Calculated properties

O4 Sn1 Zr1 [No. 164] (+1.5% biaxial strain parallel to (0001), zero out-of-plane strain) was studied in HSE06@PBE, where its calculated bandgap equals 3.28 eV.
Within MACE-MPA-0 (machine-learned potential), Gd1 Li1 O1 S1 [No. 129] is found to have a lowest optical phonon frequency at Γ (imaginary shown as negative) of 40.83 cm-1.
Al1 As3 In3 P1 [No. 6] (external pressure of 6 GPa) was studied in PBE, where its calculated bandgap equals 0.67 eV.
cinnabar (mercury sulfide) [No. 154] ((0001) in-plane biaxial strain of -3%) was studied in PET-OMat-S+D3(BJ) (machine-learned potential), where its V/N equals 22.8 Å³/atom. In experiments on unstrained HgS (P3221), the volume is 23.55 Å³/atom (diffraction).
Within PBE+D3(BJ), Bi1 Sb3 Se2 Te4 [No. 160] is found to have a unit cell dimension a of 4.219 Å, a unit cell dimension c of 58.62 Å, a ρ of 6.849 g/cc and an average nearest-neighbor distance of 2.988 Å.
Within PBE+D3(BJ), trigonal Se [P3221] (+2% biaxial strain in the (11-20) plane) is found to have a V/N of 25.0 Å³/atom. As measured, unstrained Se (P3221) has a volume of 27.10 Å³/atom (diffraction).
Zr8O13 [R-3] was studied in PBE, where its Debye temperature from elastic constants equals 469.7 K.
Within PBE0, Ge1 Hf5 N8 [No. 6] is found to have a calculated bandgap of 3.05 eV.
Within SevenNet-0 (machine-learned potential), Ba2TiNbO6 [P-3m1] is found to have a V/N of 16.0 Å³/atom.
BaZnF₄ (barium zinc fluoride) [No. 166] (external pressure of 5 GPa) was studied in PET-OMat-S (machine-learned potential), where its V/N equals 14.7 Å³/atom. In experiments on BaZnF4 (Cmc21) at ambient pressure, the volume is 14.72 Å³/atom (113 K, diffraction).
Al2 In1 N5 Sc2 [No. 139] was studied in MACE-MPA-0+D3(BJ) (machine-learned potential), where its lowest optical phonon frequency at Γ (imaginary shown as negative) equals -100.0 cm-1.
Within PBE, Al1 Ga1 P2 [No. 156] (+0.75% strain applied along the [112̄0] axis) is found to have an avg. transverse strain ε_T of -0.170 %.
Within r2SCAN, Hf1 O6 Sr2 Ti1 [No. 38] (+2.4% uniaxial deformation along [100], cell otherwise fixed) (remark: doubtful) is found to have a hole effective mass (harmonic mean over directions) of 1.493 m₀ and an E_strain of 7.116 meV/atom.
Within PBE, Pt2 V1 [No. 71] (in the VNi₂ lattice) is found to have a calculated bandgap of 0.00 eV.
Within rigid-ion Morse (force field), α-quartz germanium dioxide [No. 152] (-0.75% strain applied along the [112̄0] axis) is found to have a V/N of 16.5 Å³/atom. Experimentally, unstrained GeO2 (P3121) has a volume of 13.54 Å³/atom (298 K, diffraction).
Within PBE+U, Er4Gd2Zn2Si7 [C2/m] is found to have an enthalpy of formation of -0.62 eV per atom.
Co3 Fe4 Pt1 [No. 65] was studied in PW91, where its density of electronic states g(E) within roughly 0.2 eV on either side of the Fermi level equals 0.984 states/eV per atom, its spin polarization around the Fermi energy equals -69.03 % and its max. atomic spin moment m_s equals 2.797 Bohr magnetons.
Cr1 Mn3 O8 [No. 12] (-0.8% strain applied along the [001] axis) was studied in optB88-vdW, where its density of electronic states g(E) within roughly 0.4 eV on either side of the Fermi level equals 0.314 states/eV per atom, its spin polarization around the Fermi energy equals -36.63 % and its max. atomic spin moment m_s equals 2.470 Bohr magnetons.
Within PBE+D4, Ag1 B2 Li1 [No. 187] (external pressure of 6 GPa) is found to have a V/N of 10.6 Å³/atom.
Within PBE, Ba1 Hf4 O12 Pb1 Sr2 [No. 139] ((001) in-plane biaxial strain of +1%) is found to have a V/N of 14.6 Å³/atom.
Within MACE-MPA-0 (machine-learned potential), rutile-type ruthenium dioxide ((001) in-plane biaxial strain of -1.2%) is found to have a V/N of 10.8 Å³/atom. In experiments on unstrained RuO2 (P42/mnm), the volume is 10.45 Å³/atom (diffraction).
LiBiO₃ (lithium bismuthate) [No. 148] was studied in optB88-vdW, where its V/N equals 13.1 Å³/atom.
Within LDA, Cd1 Hg1 S2 Se2 Sn1 [No. 5] is found to have a calculated direct band gap of 0.661 eV.
Within r2SCAN, NiCuBC [Amm2] (remark: doubtful: it includes the strain energy of another functional's geometry) is found to have an enthalpy of formation of 0.34 eV per atom.
orthorhombic iron selenide [No. 67] ((001) in-plane biaxial strain of +1.5%) was studied in HSE06, where its magnetic moment per atom equals 0.00 μB/atom.
double perovskite Ca₂FeMoO₆ ((010) in-plane biaxial strain of +1.5%) was studied in PBEsol (remark: doubtful), where its unit cell dimension a equals 5.372 Å, its cell length b equals 5.295 Å, its unit cell dimension c equals 9.315 Å, its ρ equals 5.015 g/cc, its average nearest-neighbor distance equals 2.012 Å and its distance from oxygen to the closest atom in its first coordination shell equals 1.916 Å. In experiments on Ca2FeMoO6 (P21/c), b = 5.522 Å (295 K, powder diffraction, on the paper's own axes).
Ge₃N₄ (germanium nitride) [No. 159] ((0001) in-plane biaxial strain of -2.4%) was studied in HSE06@PBE, where its calculated direct band gap equals 4.213 eV.
Within LDA, Cu1 O1 Pd1 Se1 [No. 8] is found to have a ρ of 7.995 g/cc, an average nearest-neighbor distance of 2.052 Å, a unit cell dimension a of 5.283 Å, a cell length b of 3.039 Å, a unit cell dimension c of 7.079 Å and a lattice parameter β (conventional cell) of 104.5 degrees.
Se8 Ti5 Tl1 [No. 12] was studied in PBE, where its unit cell dimension a equals 18.91 Å, its cell length b equals 3.575 Å, its unit cell dimension c equals 9.236 Å, its ρ equals 5.911 g/cc, its average nearest-neighbor distance equals 2.606 Å and its lattice parameter β (conventional cell) equals 104.5 degrees. As measured, it has a = 18.773, b = 3.583, c = 9.107 Å (diffraction, on the paper's own axes).
Within r2SCAN, MgCdZn2S4 [P3m1] (-2% biaxial strain in the (0001) plane) is found to have a V/N of 21.2 Å³/atom.
Within PBEsol, TaNbP2 [C2] is found to have an enthalpy of formation of -1.06 eV per atom.
Within PBEsol, Al1 As1 Cl1 Cu1 [No. 160] ((0001) in-plane biaxial strain of -2.4%) is found to have a V/N of 20.6 Å³/atom.